Computed values

PET-OMAD-S (machine-learned potential) run on ordered GeTe0.25Se0.75 [R3m], under 4 GPa pressure finished: volume = 21.7 Å³ per atom
DFT-PBE run on wurtzite zinc sulfide [P6_3mc] finished: shear modulus (Hill average) = 32.67 GPa, Young's modulus (Hill average) = 84.82 GPa, elastic constant C11 = 116.1 GPa, elastic constant C12 = 52.07 GPa, elastic constant C13 = 39.32 GPa [experiment: shear modulus 33.3 GPa (single crystal), Young's modulus 87.3 GPa (single crystal), C11 122 GPa (single crystal, ultrasonic), C12 66.3 GPa, C13 46 GPa (single crystal, ultrasonic)]
DFT (LDA) run on Na2Si2O5 [P4/mmm], +1% biaxial strain in the (100) plane, other dimensions held finished: calculated band gap = 1.28 eV
DFT-PBEsol run on HfNb2TiC4 [C2/m] finished: volume = 11.1 Å³ per atom
DFT-PBEsol run on ScGa2Al2N5 [R3m], under 10 GPa pressure finished: lattice constant a = 3.134 Å, lattice constant c = 38.78 Å, density = 4.656 g/cm³, mean distance to the nearest neighbour = 1.902 Å, shortest distance from N to its first shell of neighbours = 1.862 Å, longest distance from N to its first shell of neighbours = 2.081 Å
PET-OMat-S (machine-learned potential) run on ScBi2FeO6 [R3] finished: volume = 13.5 Å³ per atom
DFT (r2SCAN) run on PdSe (palladium(II) selenide) [P6_3/mmc] finished: density of states within about 0.2 eV of the Fermi level = 0.461 states/eV per atom, mean Fermi velocity = 4.799 10⁵ m/s
DFT (r2SCAN) run on LiCrSi2O6 [C2/c], spin-polarized, FM finished: formation energy = -2.79 eV per atom
PBE+rVV10L run on trigonal tellurium [P3_121], under 4.5 GPa pressure (remark: without LO-TO splitting) finished: highest zone-center phonon frequency = 129 cm⁻¹ [experiment: Te (crystalline tellurium, P3121) at ambient pressure: highest zone-centre phonon 142 cm⁻¹ (Raman scattering)]
DFT-PBEsol run on YHfCoNi [Pmc21], +0.8% uniaxial strain along [100] finished: density of states within about 0.2 eV of the Fermi level = 0.731 states/eV per atom, energy relative to the unstrained cell = 0.153 meV/atom, uniaxial stress, positive in tension = 0.462 GPa
hybrid DFT (HSE06) run on GeZn3O4 [P4/mmm], cell parameters taken from CdZn3O4 finished: calculated band gap = 0.00 eV
DFT-PBEsol run on ScCu2InO4 [P-3m1] finished: mean electron effective mass = 0.47 electron masses
DFT-PBEsol run on PtNi3SiGe3 [Pm] finished: volume = 13.6 Å³ per atom
PET-OMat-S (machine-learned potential) run on TaCrN2 [Imm2] finished: formation energy = -0.87 eV per atom
DFT-PBEsol run on Li3Fe3TeO8 [R-3m] finished: volume = 10.3 Å³ per atom
DFT (r2SCAN) run on ordered In0.6Al0.4As [R3m], (0001) biaxial strain, ε = +1% finished: lattice constant a = 4.236 Å, lattice constant c = 51.24 Å, density = 4.836 g/cm³, mean distance to the nearest neighbour = 2.547 Å, shortest distance from As to its first shell of neighbours = 2.448 Å, longest distance from As to its first shell of neighbours = 2.653 Å
DFT (LDA) run on InGaO3 [R32] finished: calculated band gap = 1.57 eV [experiment: InGaO3 (β-Ga2O3 type, C2/m): band gap 3.3 eV (approximate)]
PBE+D3 run on CuAu-type LiBi, under 4 GPa pressure (remark: doubtful) finished: density of states within about 0.2 eV of the Fermi level = 0.307 states/eV per atom
MACE-MPA-0 (machine-learned potential) run on AlGa2As3 [P3m1] finished: bulk modulus = 71 GPa
DFT-PBEsol run on IrNiSi2 [Pmm2], +2% biaxial strain in the (001) plane finished: longest distance from Ni to its first shell of neighbours = 2.964 Å, strain normal to the (001) plane = -1.395 %
DFT-PBEsol run on ordered Al0.25In0.75P [P-43m], uniaxially strained by +2% along [110], zero transverse strain finished: mean electron effective mass = 0.09 electron masses
DFT (LDA) run on ordered InSe0.75S0.25 [Pm-3m], uniaxially strained by +3% along [111], zero transverse strain finished: calculated band gap = 0.00 eV
DFT (r2SCAN) run on Ga2NP [P3m1] finished: volume = 15.6 Å³ per atom
DFT-PBE run on ordered Hf0.5Zr0.5Se2 [P2_1/m] finished: mean distance from the Se site to its 2 nearest neighbours = 2.729 Å
PBE0@PBE run on PbNb2O6 (lead metaniobate) [R3], (0001) biaxial strain, ε = +0.5% finished: calculated band gap = 5.17 eV
DFT (r2SCAN) run on Ni3Ti-type HfPt3 finished: calculated band gap = 0.00 eV
DFT (r2SCAN) run on TiMoH [Amm2], -2.4% biaxial strain in the (001) plane finished: density of states within about 0.2 eV of the Fermi level = 0.621 states/eV per atom, mean Fermi velocity = 4.456 10⁵ m/s
DFT-PBEsol run on KNa3In2Al2 [P-4m2] finished: lattice constant a = 5.135 Å, lattice constant c = 7.287 Å, density = 3.385 g/cm³, mean distance to the nearest neighbour = 3.127 Å, shortest distance from Al to its first shell of neighbours = 3.106 Å, longest distance from Al to its first shell of neighbours = 3.773 Å
SevenNet-0+D3(BJ) (machine-learned potential) run on BaTi2O5 [C2] finished: formation energy = -3.20 eV per atom
PET-OMAD-S (machine-learned potential) run on CaCdIn10 [P6/mmm] (remark: without LO-TO splitting) finished: highest zone-center phonon frequency = 188 cm⁻¹
DFT-PBE run on ordered Hf0.25Ti0.75O2 [C2/m], uniaxial [001] strain of +1.6% finished: longest distance from Ti to its first shell of neighbours = 2.053 Å, mean transverse strain = -0.575 %
rev-vdW-DF2 run on MgGeCS [Pmm2] finished: formation energy = -0.13 eV per atom